Simulation summary

platinum sesquisulfide (Pt2S3) (space group Pmmn, no. 59) / rev-vdW-DF2 / ΔEf: -0.19 eV/atom
zinc-blende BP (space group F-43m), (211) surface / r²SCAN (remark: may be polar) / specific surface energy: 2.45 J/m^2
1T-vanadium diselenide / r2SCAN+rVV10 / volume per atom: 20.5 A^3/atom
perovskite calcium hafnate / G0W0 with the Bethe-Salpeter equation (from r2SCAN) / theoretical G0W0+BSE optical gap: 6.35 eV / lowest direct exciton energy (G0W0+BSE): 6.35 eV / theoretical binding energy of the exciton associated with the optical gap: 0.53 eV
Er3GaS6 (space group Cmc2_1, no. 36) / HSE06, without spin-orbit coupling (remark: 4f levels left out) / theoretical absorber band gap in the cell: 3.10 eV; vs expt.: band gap = 3.08 eV (powder, optical absorption edge)
WMn2B4 (space group Immm, no. 71) / r²SCAN / ΔEf: -0.39 eV/atom
KMn3O6 (space group C2/c, no. 15) / r2SCAN+U / density ρ: 3.51 g/cc / decomposition energy (negative if stable): 8 meV atom⁻¹
BaCdS2 (space group Pnma, no. 62) / r2SCANh / ΔEf: -1.66 eV/atom